Simulation summary

band alignment in G0W0 (on r²SCAN's bands) predicts that the (100) surface of PbAuO2 (P-1) (remark: about 0.4 eV more on a face of like energy) has an ionisation energy by G0W0 of 5.48 eV, an electron affinity by G0W0 of 4.22 eV, a barrier for holes from silicon by G0W0 at the most stable face of -0.45 eV and a limiting barrier from silicon by G0W0 of -0.45 eV. RPBE gives a (100)-oriented surface of monoclinic Hf2Ti3Si4 (P2_1/c) an adsorption energy of O by RPBE of -1.621 eV. r²SCAN gives cubic CaAuBi a volume of 27 Å³ per atom. Experimentally, CaAuBi (F-43m) has a volume of 26.80 Å³/atom (diffraction). r²SCAN predicts that W4Ni2C (Fd-3m) has a density of 16.15 g/cm³, an energy above competing phases of 2 meV/atom, a cohesive energy of 7.04 eV/atom and a states at Fermi level of 0.53 per eV per atom. r²SCAN+rVV10 gives Zn5In2Te8 (I-4m2) a formation energy of -0.5 eV per atom. r²SCAN+U ΔSCF, scaled to measurement predicts that orthorhombic SrSbF5 (Pbcm) has an estimated energy of Ce³⁺'s lowest 4f-5d absorption of 4.64 eV. r²SCAN predicts that the neutral point defect V_Cu in rhombohedral Mg2IrCu3 (R-3m) has a change of the net moment by a vacancy of 0.00 μB. RPBE predicts that a (112)-oriented surface of tetragonal TmCuGa3 (I4mm) (remark: on the Ga side of (112), next to Ga and Tm, at a higher saddle than the lowest, with the bond at 1.36 Å) has a transition-state energy for splitting N2 in RPBE of 2.141 eV. HSE06 gives stannite CuZn2GaSe4 (I-42m) a theoretical least direct gap of 1.80 eV and a theoretical band gap with spin-orbit coupling of 1.72 eV. r²SCAN gives tetragonal GaCrTeO6 (P4_2nm) a volume of 10 Å³ per atom. the study of a defect (r²SCAN, against HSE06's band edges) predicts that the point defect Li_Zn in tetragonal Zn2GeSiP4 (I-4) has a dopant's formation energy in mid-gap of 0.44 eV. PBEsol, at the ground state's structure predicts that orthorhombic Gd(CN2)F (Cmcm) has an estimated depth of Ce³⁺'s 5d level below the conduction band of -0.05 eV. r²SCANh predicts that triclinic Cd8Ga8P8OS7 (P1) has a formation energy of -0.7 eV per atom. optB86b-vdW predicts that trigonal ZrW2O8 (P-3m1) has a density of 5.49 g/cm³ and an energy above competing phases of 73 meV/atom. In the lab, ZrW2O8 (cubic, ordered, P213) shows a density of 5.0345 g/cm³ (0.3 K). r²SCAN+rVV10 gives YPd5Sn (Pnma) a theoretical band gap of 0.0 eV. HSE06 gives rhombohedral La2MgGeO6 (R-3) a formation energy of -2.9 eV per atom. r²SCAN+U predicts that triclinic Fe2B2O5 (P-1) has a theoretical least direct gap of 3.00 eV. In experiments on Fe2B2O5 (P-1), the band gap is 3.6 eV (absorption edge from diffuse reflectance). HSE06 gives AgAsS (Pnma) a theoretical least direct gap of 0.77 eV and a theoretical band gap with spin-orbit coupling of 0.60 eV. r²SCAN+rVV10 with independent particles and HSE06's gap gives monoclinic La2N2S (C2/c) (gap: HSE06, wavelength: 589, thickness: 500) a spread of the onset of absorption between polarisations of 0.96 eV, an absorption coefficient at 589 nm of 1.28 per μm, a limiting solar efficiency of a film 500 nm thick of 23.7 % and an electronic permittivity by independent particles of 8.03. PBEsol predicts that tetragonal NbP (I4_1md) has a bulk modulus of 203 GPa. Measurements on it find a bulk modulus of 207 GPa (synchrotron XRD in a diamond anvil cell). r²SCAN gives Ti47ReIn16 (Cm) a shear modulus of 44 GPa and a Young's modulus of 116 GPa. r²SCAN+U gives Na4NpO5 (I4/m) a magnetic moment of 0.0 μB per atom. HSE06 predicts that monoclinic ScAsO4 (P2/c) has a volume of 10 Å³ per atom. r²SCAN+U predicts that orthorhombic In11GaW12O48 (Cmmm) has a volume of 12 Å³ per atom. r²SCAN predicts that tetragonal CaRu2B2O (I4/mmm) has a volume of 12 Å³ per atom. r²SCAN gives hexagonal MgIrB (P6_222) a theoretical band gap of 0.0 eV. r²SCAN predicts that triclinic Ba7Sr8BiO2(O2)15 (P1) has a shear modulus of 30 GPa and a Young's modulus of 79 GPa. r²SCAN, against HSE06's band edges predicts that interstitial F in Sr2Al2O5 (Ima2) has a defect's deepest level, from the nearer band edge of 0.95 eV and a defect's acceptor level, above the valence-band top of 0.95 eV. r²SCAN+rVV10 predicts that cubic Fe2CrAl (Fm-3m) (spin-restricted) has a formation energy of 0.1 eV per atom. r²SCAN gives orthorhombic YMn2O5 (Pbam) a bulk modulus of 180 GPa. r²SCAN+rVV10 gives orthorhombic HgGeTe (Pnma) a bulk modulus of 41 GPa. r²SCAN predicts that a (010)-oriented surface of monoclinic Cu3AsSe3S (Cm) has a surface energy of 0.3 J/m².